Ba<sub>2</sub>Sr(BO<sub>3</sub>)<sub>2</sub> in No. 12 / DFT (r2SCAN) / single-crystal elastic constant C11: 191 GPa / single-crystal elastic constant C12: 53.5 GPa / single-crystal elastic constant C13: 52.3 GPa / single-crystal elastic constant C22: 170 GPa / single-crystal elastic constant C23: 57.1 GPa / single-crystal elastic constant C33: 88.2 GPa
ordered Hg<sub>0.5</sub>Cd<sub>0.5</sub>Br<sub>2</sub> in No. 115 / r2SCAN+rVV10 / electron effective mass: 0.33 mₑ
EuReH<sub>9</sub> in No. 63 / DFT (r2SCAN) / μ<sub>0M</sub>: 0.85 T
Mg<sub>2</sub>SBr<sub>2</sub> in No. 164 / r2SCAN+rVV10 / minimum magnesium–sulfur bond distance d<sub>min</sub>: 2.63 Å / minimum magnesium–bromine bond distance d<sub>min</sub>: 2.65 Å
LiY<sub>2</sub>Ti<sub>2</sub>O<sub>5</sub>S<sub>2</sub> in No. 71 / DFT (r2SCAN) / calculated bandgap: 0.0 eV
RbK₂P in Fm3̄m / r2SCAN+rVV10 / electron effective mass for density of states calculations: 0.20 mₑ / effective DOS N<sub>c</sub> (T = 300 K): 2.3e+18 cm⁻³ / energy separation to the next conduction band: 1.20 eV / hole mass: 1.6 mₑ / valence-band density-of-states effective mass: 9.4 mₑ / valence band effective density of states N<sub>v</sub> at 300 K: 7.2e+20 cm⁻³
ReO<sub>3</sub>Cl in No. 14 / r2SCAN+rVV10 / hole effective mass m<sub>h</sub>* at 3° from the (001) normal: 3.7 mₑ / hole mass along the b-axis: 5.2 mₑ / hole mass 3° off the a-axis: 11 mₑ
La<sub>4</sub>O<sub>4</sub>Se<sub>3</sub> in No. 38 / DFT (r2SCAN) / calculated bandgap: 1.8 eV; vs observed: band gap = 1.89 eV (diffuse reflectance)
Sr3CaRhO6 in R-3c / DFT (r2SCAN) / μ<sub>0M</sub>: 0.075 T
TlNiNpSe<sub>3</sub> in No. 11 / r2SCAN+rVV10 / Bader partial charge averaged over Tl sites: 0.61 e / Bader partial charge averaged over Ni sites: 0.42 e / Bader partial charge averaged over Np sites: 1.79 e / Bader partial charge averaged over Se sites: -0.94 e
CoSnS in No. 14 / DFT (r2SCAN) / heat of formation: -0.4 eV/atom
LuNiGe3 in Cmmm / DFT (r2SCAN) / L*: 79 / CIELAB a*: 0.00 / b* value: 3 / chroma (C*<sub>ab</sub>): 3
K2PuBr4Cl2 in C2/m / r2SCAN+rVV10 / valence band effective density of states N<sub>v</sub> at 300 K: 3.3e+20 cm⁻³ / separation of the two highest valence bands in the VBM spin channel: 0.07 eV / E<sub>VBM</sub> − E<sub>VBM</sub>(opposite spin): 0.34 eV
Sr<sub>4</sub>Cu<sub>6</sub>F<sub>19</sub> in No. 197 / hybrid DFT (HSE06) / calculated bandgap: 0.0 eV
Ag<sub>2</sub>HgOCl<sub>2</sub> in No. 36 / hybrid DFT (HSE06) / calculated minimum direct energy gap: 2.35 eV / calculated electronic band gap E<sub>g</sub> with SOC included: 2.01 eV / calculated min. direct gap (incl. SOC): 2.35 eV
Gd2O2Se in P-3m1 / DFT (r2SCAN) / gadolinium 5d occupation number per atom: 1.4 / DOS-weighted average of E − E<sub>VBM</sub> over occupied Gd 5d states: -3.29 eV / gadolinium 4f occupation number per atom: 7.1 / DOS-weighted average of E − E<sub>VBM</sub> over occupied Gd 4f states: -3.78 eV / oxygen 2p occupation number per atom: 4.9 / DOS-weighted average of E − E<sub>VBM</sub> over occupied O 2p states: -3.21 eV
Sr15Pd5O24 in C2 / DFT (r2SCAN) / average volume per atom: 15 Å³ per atom
ScHfPd2Al4 in Amm2 / DFT (r2SCAN) / L*: 78 / CIELAB a*: 0.00 / b* value: 4 / chroma (C*<sub>ab</sub>): 4
HfZr<sub>2</sub>Pt<sub>9</sub> in No. 123 / DFT (r2SCAN) / single-crystal elastic constant C11: 367 GPa / single-crystal elastic constant C12: 184 GPa / single-crystal elastic constant C13: 183 GPa / single-crystal elastic constant C33: 368 GPa / single-crystal elastic constant C44: 131 GPa / single-crystal elastic constant C66: 131 GPa
Bi3AsO7 in P-1 / DFT (r2SCAN) / minimum arsenic–oxygen bond distance d<sub>min</sub>: 1.80 Å / minimum bismuth–oxygen bond distance d<sub>min</sub>: 2.10 Å
PtTeCl<sub>2</sub> in No. 11 / r2SCAN+rVV10 / electron effective mass for density of states calculations: 0.99 mₑ / effective DOS N<sub>c</sub> (T = 300 K): 2.5e+19 cm⁻³ / energy separation to the next conduction band: 0.12 eV / hole mass: 1.3 mₑ / valence-band density-of-states effective mass: 2.1 mₑ / valence band effective density of states N<sub>v</sub> at 300 K: 7.7e+19 cm⁻³
Pd5Pt4Ag in P4/mmm / DFT (r2SCAN) / Curie point: 149 K / T<sub>MF</sub>: 215 K / Curie–Weiss θ: 207 K / magnon energy bandwidth: 593 meV
KZnCrCl<sub>6</sub> in No. 163 / r2SCAN+U+rVV10 / Bader partial charge averaged over K sites: 0.88 e / Bader partial charge averaged over Zn sites: 1.24 e / Bader partial charge averaged over Cr sites: 1.68 e / Bader partial charge averaged over Cl sites: -0.63 e
β-zinc metaphosphate / DFT (r2SCAN) / zinc 3d occupation number per atom: 9.9 / DOS-weighted average of E − E<sub>VBM</sub> over occupied Zn 3d states: -3.20 eV / phosphorus 3p occupation number per atom: 1.1 / DOS-weighted average of E − E<sub>VBM</sub> over occupied P 3p states: -5.65 eV / oxygen 2p occupation number per atom: 5.1 / DOS-weighted average of E − E<sub>VBM</sub> over occupied O 2p states: -2.93 eV
Ca<sub>3</sub>Ir<sub>2</sub>As<sub>4</sub> in No. 12 / DFT (r2SCAN) / density of states at the Fermi level: 0.39 per eV per atom
ordered Ba<sub>0.5</sub>Sr<sub>1.5</sub>NH in No. 8 / hybrid DFT (HSE06) / calculated minimum direct energy gap: 2.55 eV / calculated electronic band gap E<sub>g</sub> with SOC included: 2.45 eV
VB in Pnma / DFT (r2SCAN) / Drude plasma energy ħΩ_p: 3.57 eV / RMS Fermi velocity: 4.32 ×10⁵ m/s / ρ<sub>0λ</sub> product: 17.4 ×10⁻¹⁶ Ω m² / ω<sub>p</sub>,min: 3.22 eV / maximum plasma energy ħω_p: 3.91 eV / figure of merit ρλ along the optimal transport axis: 15.5 ×10⁻¹⁶ Ω m²
K<sub>2</sub>CdNiF<sub>6</sub> in No. 225 / hybrid DFT (HSE06) / largest magnitude of the magnetisation integrated over one Ni-centred atomic sphere: 1.76 μB
Pd<sub>3</sub>Zn<sub>4</sub> in No. 166 / DFT (r2SCAN) / reflectivity (450 nm): 56 % / reflectivity (550 nm): 57 % / reflectivity (633 nm): 67 % / reflectivity (650 nm): 71 %
AgMgGaSe<sub>3</sub> in No. 8 / GW (G0W0@r2SCAN) / calculated minimum direct energy gap: 1.65 eV / quasiparticle weight at the valence band maximum: 0.76 / quasiparticle weight at the conduction band minimum: 0.80 / calculated electronic band gap E<sub>g</sub> with SOC included: 1.59 eV / calculated min. direct gap (incl. SOC): 1.63 eV
RbBaBiO<sub>4</sub> in No. 107 / r2SCAN shifted to the HSE06 gap / calculated absorption threshold measured from the band-gap energy: 0.43 eV / absorption threshold for vertical transitions at α = 10 μm⁻¹: 3.06 eV / direct optical absorption coefficient α at λ = 589 nm: 0.00 per μm / ideal solar cell efficiency for a 0.5 μm thick absorber with direct absorption only: 5.1 %
PtRhTe<sub>4</sub> in No. 10 / r2SCAN+rVV10 / tellurium 5p occupation number per atom: 4.1 / centroid of the occupied Te 5p PDOS (E<sub>F</sub> = 0): -3.40 eV